CaZnSn in P63/mmc / r2SCAN+rVV10 / compression modulus: 48 GPa
NbCoRu in P63/mmc / r2SCAN / crystal density: 10.24 g cm⁻³ / energy above the convex hull of competing phases: 36 meV per atom / crystal binding energy relative to isolated atoms: 5.99 eV atom⁻¹ / DOS at EF: 0.58 per eV per atom
Hf36Al18N18S in Amm2, spin-paired calculation / r2SCAN / theoretical electronic band gap: 0.00 eV
YIn2Te4 in R-3m / rev-vdW-DF2 / crystal density: 5.44 g cm⁻³ / energy above the convex hull of competing phases: 68 meV per atom / DOS at EF: 0.43 per eV per atom
PtCu3 in Pm-3m / r2SCAN / volume: 12.6 A^3/atom
Ho4Ni3Zn in Pmm2 / r2SCAN / volume: 20.0 A^3/atom
monoclinic HfMo2O8 in C2/c / a search for surface states (r2SCAN) (remark: may differ on a face or cut of like energy) / theoretical Eg(surface, semilocal): 2.65 eV
LiCuGa2Te4 in I-4 / HSE06+D3 / net spin moment: 0.00 μB/atom
Ga7AlSe20 in Cm, (010) surface / r2SCAN+rVV10 (remark: perhaps lowered by a distortion) / surface energy: 0.47 J m-2
Ni3TeSe in P21/m / r2SCAN+rVV10 / net spin moment: 0.00 μB/atom
x-Ca2SiO4 in P21/c / r2SCAN / volume: 14.2 A^3/atom; vs measured: volume = 14.02 Å³/atom (298 K, diffraction)
Ti3ZnO in Cmcm / r2SCAN+rVV10 / volume: 13.3 A^3/atom
Heusler Rh2MnGe in Fm-3m / r2SCAN / compression modulus: 208 GPa
LiCu2SbS4 in I-42m, (2 1 3) slab / r2SCAN (remark: may be polar) / surface energy: 0.43 J m-2
cubic SrSnO3 in Pm-3m / r2SCAN / net spin moment: 0.00 μB/atom
Bi15Sc16HfS48 in R3 / r2SCAN / formation energy: -1.31 eV atom⁻¹
In31TcTe16Se32 in Cm, (1 1 0) slab / r2SCAN+rVV10 (remark: may be polar) / surface energy: 0.45 J m-2
Rb2TiBr4F2 in I4/mmm / HSE06+D3 / theoretical electronic band gap: 2.71 eV
FeGeSi30 in P1 / r2SCAN / net spin moment: 0.00 μB/atom
Ag16In15NbTe24Se8 in P1 / r2SCAN+rVV10 / compression modulus: 47 GPa
MgHg2Cd2Te5 in I-4m2, point defect Cl_i / the study of a defect (r2SCAN+rVV10, against HSE06's band edges) / defect formation enthalpy at mid-gap EF under the growth conditions most favourable to the defect: 1.77 eV / formation energy of the interstitial with the Fermi level at midgap, referenced to the pure element: -0.59 eV
Gd4N2Se3 in C2/m / r2SCAN / net spin moment: 0.00 μB/atom
Cu2GeTe2S in Cc / r2SCAN+rVV10 / average surface energy of the equilibrium crystal shape: 0.45 J m-2 / Wulff area fraction of the main facet family: 26 % / flatness of the Wulff construction: 1.13 / Wulff shape elongation: 1.03 / sphericity of the equilibrium crystal shape: 0.92 / nanoparticle formation energy (size 5 nm): -0.062 eV atom⁻¹
Sm2O3 in Immm / r2SCAN+rVV10 / crystal density: 6.71 g cm⁻³ / energy above the convex hull of competing phases: 119 meV per atom; vs measured: Sm2O3 (monoclinic, C2/m): density = 7.43 g/cm³
Ga8Sb7N in F-43m / r2SCAN / compression modulus: 56 GPa
InVO4-I, neutral point defect v_O / r2SCAN / vacancy-induced change in total magnetic moment: 0.00 Bohr magnetons
PbGeS2 in P21/c, (0 1 0) slab / r2SCAN / surface energy: 0.13 J m-2
BiCo2O6 in P-31m / r2SCAN / volume: 10.5 A^3/atom
Zr6N in P-3m1, (10-16) slab / r2SCAN / E_vac − EF: 3.34 eV
ZrRh7 in Fm-3m / r2SCAN / compression modulus: 252 GPa
CoPt15Se16 in Fmmm / r2SCANh / crystal density: 10.30 g cm⁻³
TmMgIn in P-62m / r2SCAN / crystal density: 6.96 g cm⁻³ / energy above the convex hull of competing phases: -80 meV per atom / DOS at EF: 0.13 per eV per atom